Computed values

r2SCAN predicts that rhombohedral Cu2LaSi in R-3m (on the lattice of LaNi2Si) (remark: without LO-TO splitting) has a maximum zone-center phonon frequency (no LO-TO splitting) of 378 cm-1.

r2SCAN predicts that Cd4SnS5 in I4/mmm (remark: without LO-TO splitting) has a maximum zone-center phonon frequency (no LO-TO splitting) of 268 cm-1.

PET-OMat-S (machine-learned potential) predicts that GaB2N2P in I-4m2 (+2.4% biaxial strain in the (001) plane, other dimensions held) (remark: without LO-TO splitting) has a maximum zone-center phonon frequency (no LO-TO splitting) of 850 cm-1.

SevenNet-0 (machine-learned potential) gives trigonal Al2Ga3Sb6Tl in P3m1 (remark: without LO-TO splitting) a maximum zone-center phonon frequency (no LO-TO splitting) of 279 cm-1.

PET-OMat-S (machine-learned potential) gives cubic AgHfZn2 in Fm-3m (remark: without LO-TO splitting) a maximum zone-center phonon frequency (no LO-TO splitting) of 175 cm-1.

CHGNet 0.3.0 (machine-learned potential) predicts that rhombohedral AlAs2B in R3m (remark: without LO-TO splitting) has a maximum zone-center phonon frequency (no LO-TO splitting) of 501 cm-1.

r2SCAN+D3(BJ) predicts that hexagonal Te2Zr in P63mc (on the lattice of TiTe2) (remark: without LO-TO splitting) has a maximum zone-center phonon frequency (no LO-TO splitting) of 247 cm-1.

r2SCAN predicts that monoclinic GeHfN2O in Cm (remark: without LO-TO splitting) has a maximum zone-center phonon frequency (no LO-TO splitting) of 921 cm-1.

HSE06 predicts that rhombohedral CrRbS2 in R3m (-1% biaxial strain in the (10-10) plane) (remark: without LO-TO splitting) has a maximum zone-center phonon frequency (no LO-TO splitting) of 350 cm-1.

PBEsol predicts that tetragonal Ga3Rh2Ru in P4/mmm (remark: without LO-TO splitting) has a maximum zone-center phonon frequency (no LO-TO splitting) of 257 cm-1.

PET-OMat-S (machine-learned potential) gives V2Sn in I4/mmm (-1% biaxial strain in the (100) plane) (remark: without LO-TO splitting) a maximum zone-center phonon frequency (no LO-TO splitting) of 277 cm-1.

r2SCAN predicts that trigonal AgAuCl6 in P312 (+2.25% shear strain between [0001] and [1-100]) (remark: without LO-TO splitting) has a maximum zone-center phonon frequency (no LO-TO splitting) of 304 cm-1.

HSE06 gives orthorhombic NTi6 in Cmmm (remark: without LO-TO splitting) a maximum zone-center phonon frequency (no LO-TO splitting) of 700 cm-1.

PET-OMat-S (machine-learned potential) gives tetragonal AgPd2V in P4/mmm (remark: without LO-TO splitting) a maximum zone-center phonon frequency (no LO-TO splitting) of 248 cm-1.

PBEsol predicts that rhombohedral ordered PbS0.6Se0.4 in R-3m (-1.5% uniaxial strain along [0001]) (remark: without LO-TO splitting) has a maximum zone-center phonon frequency (no LO-TO splitting) of 227 cm-1.

r2SCAN+D3(BJ) predicts that orthorhombic Al5AsPSb3 in Imm2 (at 3 GPa) (remark: without LO-TO splitting) has a maximum zone-center phonon frequency (no LO-TO splitting) of 415 cm-1.

PET-OMat-S (machine-learned potential) gives monoclinic Be2CdSe2Te4Zn3 in C2 (-2% uniaxial strain along [100]) (remark: without LO-TO splitting) a maximum zone-center phonon frequency (no LO-TO splitting) of 456 cm-1.

PET-OMat-S (machine-learned potential) predicts that NiAuBi3 in P21/m (remark: without LO-TO splitting) has a maximum zone-center phonon frequency (no LO-TO splitting) of 197 cm-1.

r2SCAN gives tetragonal AlBeGaSe4 in I-4 (+1.6% biaxial strain in the (001) plane, other dimensions held) (remark: without LO-TO splitting) a maximum zone-center phonon frequency (no LO-TO splitting) of 466 cm-1.

PBEsol gives Ge2Sn3 in R3m (remark: without LO-TO splitting) a maximum zone-center phonon frequency (no LO-TO splitting) of 221 cm-1.

PBEsol predicts that orthorhombic PbSSeSn in Pmm2 (+3% biaxial strain in the (100) plane) (remark: without LO-TO splitting) has a maximum zone-center phonon frequency (no LO-TO splitting) of 200 cm-1.

PBEsol gives Y2ScZn3 in P4/mmm (remark: without LO-TO splitting) a maximum zone-center phonon frequency (no LO-TO splitting) of 194 cm-1.

r2SCAN predicts that rhombohedral AlBiFeLaO6 in R3 (remark: not the ground state; without LO-TO splitting) has a maximum zone-center phonon frequency (no LO-TO splitting) of 712 cm-1.

MACE-MPA-0 (machine-learned potential) predicts that zinc-blende HgTe (-4.5% biaxial strain in the (001) plane, other dimensions held) (remark: without LO-TO splitting) has a maximum zone-center phonon frequency (no LO-TO splitting) of 123 cm-1. In experiments on HgTe (zinc blende, F-43m), the highest zone-centre phonon is 116 cm⁻¹ (film, 1.5 K, resonant Raman scattering).

HSE06 predicts that ScPt5P in P4/mmm (remark: without LO-TO splitting) has a maximum zone-center phonon frequency (no LO-TO splitting) of 353 cm-1.

PBEsol predicts that hexagonal-diamond Ge in P63/mmc (-1% uniaxial strain along [1-100]) (remark: without LO-TO splitting) has a maximum zone-center phonon frequency (no LO-TO splitting) of 291 cm-1. In experiments on unstrained Ge (4-layer polytype, P63/mmc), the highest zone-centre phonon is 299 cm⁻¹ (powder, Raman).

PET-OMat-S (machine-learned potential) gives trigonal Cd4SSe2Te in P3m1 (remark: without LO-TO splitting) a maximum zone-center phonon frequency (no LO-TO splitting) of 257 cm-1.

r2SCAN predicts that InGa3AlN5 in R3m (-0.8% biaxial strain in the (0001) plane) (remark: without LO-TO splitting) has a maximum zone-center phonon frequency (no LO-TO splitting) of 792 cm-1.

PBEsol gives trigonal ordered Ga0.25Al0.75N in P3m1 (at 20 GPa) (remark: without LO-TO splitting) a maximum zone-center phonon frequency (no LO-TO splitting) of 882 cm-1.

r2SCAN gives Z phase (CrNNb) (-2% uniaxial strain along [001]) (remark: without LO-TO splitting) a maximum zone-center phonon frequency (no LO-TO splitting) of 611 cm-1.

PET-OMat-S (machine-learned potential) gives rhombohedral ordered MoS1.75Te0.25 in R3m (remark: without LO-TO splitting) a maximum zone-center phonon frequency (no LO-TO splitting) of 427 cm-1.

r2SCAN gives hexagonal BiF6HgK in P-6 (remark: without LO-TO splitting) a maximum zone-center phonon frequency (no LO-TO splitting) of 402 cm-1.